DFT results

Experimentally, WMoS2Se2 (alloy, P63/mmc) has an optical gap of 1.74 eV (nanostructure, UV-Vis absorbance). Within GFN1-xTB (tight binding), WMoS2Se2 in P-6m2 (remark: doubtful: it relaxed to a cell whose proportions differ from the given one's by over 8%) is found to have a theoretical minimum direct energy gap of 0.522 eV.
Within RPBE+SOC, HfSnO4 in Cmmm is found to have a theoretical minimum direct energy gap of 2.229 eV.
Within HSEsol, ordered ZnS0.25Se0.5Te0.25 in #6 is found to have a theoretical minimum direct energy gap of 1.906 eV.
ordered CsAl0.5Ga0.5S2 in #5 (biaxially strained by +2.4% in the (001) plane, cell otherwise fixed) was studied in rev-vdW-DF2, where its theoretical minimum direct energy gap equals 2.917 eV.